Computed values

1. SiGe (Pmma, No. 51): HSE calculated bandgap energy 0.9 eV [measured: Si0.5Ge0.5 (alloy, amorphous): optical gap = 1.45 eV (film, hydrogenated a-Si,Ge:H, about 50 at.% Ge, glow discharge, Tauc plot)]
2. IrInO4 (I4_1md, No. 109): GGA-PBEsol density of states within about 0.4 eV of the Fermi energy 0.560 states/eV per atom
3. Fe2Co5Ni5 (C2/m), neutral H interstitial, 36-atom cell, from the pure elements: r²SCAN defect formation enthalpy ΔHf 0.2 eV
4. alpha-Ga2O3 (R-3c): SevenNet-l3i5+D3(BJ) (machine-learned potential) V/N 10 Å3/atom [measured: Ga2O3 (C2/m): volume = 10.44 Å³/atom (273 K, diffraction)]